GeO2 [Pna21]; DFT (PBEsol); calculated band gap Eg 3.59 eV; vs measured: GeO2 (amorphous): optical gap 5.63 eV
AgIn8 [I4/mmm, No. 139], (110) face, 13.9 Å slab; HSE03; calculated band gap Eg 0.00 eV
Sc2Zn2O5 [P-3m1, No. 164]; DFT (r2SCAN); calculated band gap Eg 3.23 eV
TaNi4Al5 [P4/mmm, No. 123], (101) face, 11.2 Å slab; HISS+SOC; calculated band gap Eg 0.00 eV
TiSiNbGe3 [C2, No. 5], (100) face, 4.3 Å slab; hybrid DFT (HSE06); calculated band gap Eg 0.00 eV
Hf5Fe4Ga [P4/mmm, No. 123], (101) face, 9.2 Å slab; hybrid DFT (HSE06); calculated band gap Eg 0.00 eV
Nb8In [I4/mmm]; r2SCAN+rVV10; calculated band gap Eg 0.00 eV
TaMo3C2N2 [P-6m2, No. 187], (11-20) face, 5.8 Å slab; hybrid DFT (HSE06); calculated band gap Eg 0.00 eV
low-cristobalite aluminum orthophosphate, (110) face, 5.1 Å slab; HSE06@PBE; calculated band gap Eg 7.70 eV; vs measured: bulk AlPO4 (phase not stated): optical gap 8.1 eV
Fe2O3 [R-3c], (10-11) surface, 7.8 Å film; WC; calculated band gap Eg 0.00 eV; vs measured: bulk Fe2O3 (hematite (corundum type), R-3c): band gap 2.0 eV (literature experiment)
Sc4Ir2Si, (0001) surface slab, thickness: approx. 15 Å, indexing: ordered cell, substitution: Ti for outermost Sc; hybrid DFT (HSE06); calculated band gap Eg 0.00 eV
InAlAsSb [R3m, No. 160], (11-20) face, 8.6 Å slab; HISS; calculated band gap Eg 1.66 eV
HgIn4P4S [R3m], (11-20) surface, 8.3 Å film; N12-SX; calculated band gap Eg 2.17 eV
MoSi2-type Ti2Pd [I4/mmm]; r2SCAN+SOC; calculated band gap Eg 0.00 eV
SrCa2Zn2Si2 [R-3m, No. 166], (11-20) face, 6.3 Å slab; DFT (PBEsol); calculated band gap Eg 0.00 eV
Cs2LiAgBr2Cl2 [Pmm2, No. 25]; vdW-DF-cx; calculated band gap Eg 2.54 eV
V2WFe [Fm-3m], (110) surface, 4.2 Å film; HSE12; calculated band gap Eg 0.00 eV
CaRhBi2 [P4/nmm]; hybrid DFT (HSE06); calculated band gap Eg 0.00 eV
FeIr4Zn, (110) surface slab, thickness ≈ 8 Å, Mn substituted for the outermost Fe; DFT (PBEsol); calculated band gap Eg 0.00 eV
Zr2Pd3NiAl2 [P3m1, No. 156], (11-20) face, 4.2 Å slab; DFT (r2SCAN); calculated band gap Eg 0.00 eV
Sr4Sn2Bi5 [P2/m, No. 10], (100) face, 16.0 Å slab; DFT (r2SCAN); calculated band gap Eg 0.00 eV
Y3CuAl5 [P-62m], (10-10) surface, 6.0 Å film; vdW-DF3-opt1; calculated band gap Eg 0.00 eV
LaIr2GaGe [P4/nmm, No. 129], (100) face, 12.6 Å slab; rev-vdW-DF2; calculated band gap Eg 0.00 eV
germanium diiodide (GeI2) [R-3m, No. 166], atomically thin sheet, layer number N = 1; HISS; calculated band gap Eg 3.08 eV; vs measured: bulk GeI2 (P-3m1): band gap 2.59 eV (optical measurement)
HfPt8 [I4/mmm, No. 139], (100) face, 12.6 Å slab; DFT (r2SCAN); calculated band gap Eg 0.00 eV
Sr2MgZn [R3m], (11-20) surface, 9.5 Å film; DFT (r2SCAN); calculated band gap Eg 0.00 eV
NaLiNb2Se4 [P-3m1], (10-10) surface, 6.1 Å film; DFT (r2SCAN); calculated band gap Eg 0.27 eV
Ta5Rh4Pd [P4/mmm]; HSE03; calculated band gap Eg 0.00 eV
Sr5S4Se [C2/m, No. 12]; DFT-LDA; calculated band gap Eg 2.30 eV
InAl3P2As2 [Cm], (010) surface, 6.0 Å film; hybrid DFT (HSE06); calculated band gap Eg 1.11 eV
Ag2TeI6 [R-3]; DFT-LDA; calculated band gap Eg 1.41 eV
Zn4SSe2Te [R3m, No. 160]; DFT (PBEsol); calculated band gap Eg 0.36 eV